First-principles data

According to an optimally tuned hybrid (PBE-based), chalcopyrite MgSnAs2 (I-42d) has an optimally tuned αSR of 27.1 % and a WF spread Ω for the orbital used to tune the hybrid of 3.12 Å². At the DFT (r2SCAN) level, pseudocubic P₄Si₃ (P4̄3m) shows a heat of formation of -0.1 eV/atom. At the DFT (r2SCAN) level, the (101̄0) face of Co₅Ge₃Mn (P6₃/mcm) (remark: on the first side of (10−10), next to Co) shows a ΔE‡_diss(CO₂*, r²SCAN) of 0.69 eV, a r2SCAN E_act for surface dissociation of CO₂ (gas-phase initial state) of 0.573 eV and a CO₂ dissociation TS energy (r2SCAN) of 0.57 eV. According to r2SCAN, contact part, B2 FeV (element: Fe) has a Fe contact hyperfine field Bc of 21.1 T. According to DFT (r2SCAN), CuSb₂Ti₅ (I4/mcm) has a bulk modulus B of 123 GPa. At the r2SCAN+rVV10 level, rhombohedral Bi₂Se₃ shows a bulk modulus B of 34 GPa. Experiment gives it a bulk modulus of 53 GPa (rhombohedral tetradymite, 300 K, high-pressure powder XRD). At the DFT (r2SCAN) level, the (1 0 3̄) face of Al₇N₁₆Ti₈Zr (P1̄) shows a specific surface energy of 1.5 J m⁻². According to DFT (r2SCAN), the (1 2 0) face of Si₄TaZr₅ (P4/m) has a work function φ of 4.2 eV. At the DFT (r2SCAN) level, He at an interstitial site (Heᵢ) in Ag₉Ga₂Sr (I4₁/amd) shows a He binding energy (one added atom) of -1.40 eV, a relaxation volume Ω_rel of an interstitial helium atom of 10.8 Å³ and a change in total magnetic moment of the cell on adding one He atom of 0.00 μ_B. According to DFT (r2SCAN), Fe₃Zn (Pm3̄m) has a net spin moment of 1.9 Bohr magnetons per atom. At the r2SCAN with the RPA's correction level, a neutral N vacancy defect (Vac_N) in N₃ScY₂ (P3̄m1) shows a N vacancy formation energy with RPA correction of 2.80 eV. At the DFT (r2SCAN) level, the (1 0 2) face of Au₃Ca₃In (Pnma) shows a specific surface energy of 0.8 J m⁻². According to DFT (r2SCAN), In₂MgN₄Si (I4̄2m) has a cell volume per atom of 13 A^3/atom. According to DFT (r2SCAN), Cu₂Hg₃S₄ (P2₁/c) has a cell volume per atom of 23 A^3/atom. At the DFT (r2SCAN) level, AcNiSn (P2₁/c) shows a mass density of 8.75 g/cm^3, a signed distance to the hull of all other phases (positive above) of -9 meV per atom, a cohesive energy (E_coh) of 4.41 eV/atom and a density of states at the Fermi level of 0.77 per eV per atom. According to DFT (LDA), Bi₅HgSr₈ (I4̄) has a bulk modulus B of 33 GPa.